Calculated properties

Within r2SCAN, tetragonal KAu3Tl4 intermetallic (P4/mmm) is found to have a V/N of 28.0 A^3/atom.
The (101) surface of La2Ni9Sb (Cmmm) was studied in r2SCAN, where its E_surf equals 1.61 J m⁻².
The (001) facet of monoclinic SbSe2 (C2/m) was studied in HSE06, as a correction to r2SCAN+rVV10, where its HSE06 ionization potential of the most stable surface equals 4.85 eV and its HSE06 electron affinity equals 3.87 eV.
Within r2SCAN, the (102) facet of orthorhombic nickel rhodium germanide Ni3RhGe2 (Pmc21) (no spin) is found to have an E_surf of 1.60 J m⁻².
orthorhombic WO2F2 (Pmc21) was studied in HSE06+D3, where its enthalpy of formation equals -2.34 eV/atom.
Within r2SCAN, orthorhombic Mn3GaAl2 intermetallic (Cmmm) is found to have a total magnetic moment per atom of 0.00 μB/atom.
hexagonal Zn2TiON2 (P63mc) was studied in HSE06, where its calculated lowest direct bandgap equals 3.82 eV.
Within band alignment in G0W0 (on r2SCAN's bands), the (110) surface of CdBeO2 (I-42d) is found to have a G₀W₀ ionisation potential (IP) of 7.42 eV and an electron affinity χ of the lowest-energy surface from G_0W_0 of 4.00 eV.
Within r2SCAN, the (131) surface of CeCu2Si (Cmcm) (remark: on (131), C next to Ce and Cu, O to Ce) is found to have a DFT-r2SCAN reaction barrier for CO2 dissociation from the adsorbed molecular precursor of 0.62 eV and a r²SCAN transition state energy for dissociative chemisorption of CO2 of -1.40 eV.
The (201) surface of MnCoGe (Pnma) was studied in r2SCAN, where its E_surf equals 1.58 J m⁻².
Within r2SCAN, rhombohedral magnesium zirconium oxide MgZrO3 (R3c) is found to have a band gap temperature coefficient near 300 K at fixed lattice (r2SCAN phonons) of -0.802 meV/K.
quaternary Heusler MnCoNiSn (F-43m) was studied in r2SCAN+rVV10, where its energy cost of the most favourable interchange of two atoms of different species equals 0.03 eV.
monoclinic Cu2CoB2O6 (P21/c) was studied in r2SCAN+U, where its maximum magnetic moment on an individual atom equals 2.63 μ_B, its μ_0M equals 0.00 T and its min(E_non-FM) − E_FM equals -9 meV per magnetic atom.
The (100) facet of tetragonal titanium silicide Ti5Si4 (P41212) was studied in r2SCAN, where its work function φ equals 4.21 eV.
When BaGa2GeSe6 (R3) is measured, the band gap is 2.38 eV and the band gap is 2.81 eV. Within HSE06, triclinic BaGa2GeSe6 (P1) is found to have a calculated lowest direct bandgap of 2.88 eV and a calculated E_g^SOC of 2.69 eV.
Mg4Al6O13 (I-43m) was studied in r2SCAN, where its crystal density equals 2.71 g/cm3, its signed distance to the hull of all other phases (positive above) equals 116 meV/atom and its cohesive energy equals 5.95 eV/atom.
orthorhombic thorium scandium antimonide ThSc3Sb4 (Cmmm) was studied in r2SCAN+rVV10, where its enthalpy of formation equals -1.10 eV/atom.
hexagonal Ni2SbTe (P-6m2) was studied in r2SCAN+rVV10, where its crystal density equals 8.71 g/cm3, its signed distance to the hull of all other phases (positive above) equals 33 meV/atom, its cohesive energy equals 4.00 eV/atom and its DOS at the Fermi level equals 0.58 per eV per atom.
An interstitial hydrogen atom in cubic ordered Mg0.25Cd0.75O (P-43m) was studied in a hydrogen-like model (on r2SCAN's band mass) (remark: a hydrogen-like estimate), where its donor ionization energy equals 0.03 eV and its depth ΔE of the deepest defect level from the closer of E_c and E_v equals 0.03 eV.
Within r2SCAN+rVV10, rhombohedral copper uranium fluoride CuUF6 (R-3) is found to have a crystal density of 5.97 g/cm3, a signed distance to the hull of all other phases (positive above) of 53 meV/atom and a cohesive energy of 5.10 eV/atom.
Within r2SCAN+rVV10, orthorhombic Zr5Ge2Te2 (Cmce) is found to have a Wulff shape elongation of 1.02, a Wulff shape flatness of 2.055, a relative area of the most exposed facet family in the Wulff construction of 48 %, an average surface energy of the equilibrium crystal shape of 1.13 J m⁻², an energy of formation of a 5 nm nanocrystal of -0.747 eV/atom and a Wulff crystal sphericity of 0.85.
cubic Ta3In intermetallic (Fm-3m) was studied in r2SCAN, where its V/N equals 18.6 A^3/atom.
tetragonal strontium nickel germanide SrNi2Ge2 (I4/mmm) was studied in r2SCAN, where its enthalpy of formation equals -0.52 eV/atom.
Within HSE06, as a correction to r2SCAN+rVV10, the (0001) surface of Er2SnI2 (R-3m) (remark: 4f levels left out) is found to have an ionisation potential at the HSE06 level of 4.12 eV and a HSE06 electron affinity of the most stable surface of 3.91 eV.
Within r2SCAN, the (110) facet of tetragonal ordered Ge0.5Si0.5O2 (I-4) (remark: may be polar) is found to have an E_surf of 1.71 J m⁻².
The (131) facet of orthorhombic strontium copper oxide Sr2Cu3O5 (Cmmm) was studied in r2SCAN, where its E_surf equals 1.04 J m⁻².
Within r2SCAN, rhombohedral Pt5Cu3 intermetallic (R-3m) is found to have a total magnetic moment per atom of 0.00 μB/atom.
Within the study of doping limits (r2SCAN+rVV10, against HSE06's band edges), monoclinic NiP2 (C2/c) is found to have an upper limit of the Fermi level under n-type doping, measured down from the CBM of -1.17 eV and a p-type Fermi level limit above E_v of -0.75 eV.
Within an optimally tuned hybrid (PBE-based, with a spin-orbit correction), orthorhombic PtGeSe (Pca21) is found to have a calculated smallest vertical gap minus fundamental gap at the optimally tuned hybrid level of 0.54 eV.
Within the study of doping limits (r2SCAN+rVV10, against HSE06's band edges), Sb2Se3 (P21/c) is found to have an upper limit of the Fermi level under n-type doping, measured down from the CBM of 0.107 eV and a p-type Fermi level limit above E_v of 0.26 eV.
orthorhombic silver bismuth sulfide AgBiS (Pnma) was studied in HSE06, where its calculated lowest direct bandgap equals 0.61 eV and its calculated E_g^SOC equals 0.00 eV.
Ag2TiO3 (C2/c) was studied in HSE06, where its enthalpy of formation equals -1.61 eV/atom.